Compound	Space group	Theory	Remark	ΔE<sub>f</sub> [eV per atom]	lab value
cubic AlPt<sub>3</sub>	Pm-3m	vdW-DF-cx	-	-0.69	AlPt3 (P4/mbm): formation enthalpy -280 kJ/mol (quoted from the de Boer 1988 and Pretorius 1991 compilations)
hexagonal V<sub>4</sub>In<sub>3</sub>	P6/mmm	DFT (PBEsol)	not the ground state; doubtful	0.42	-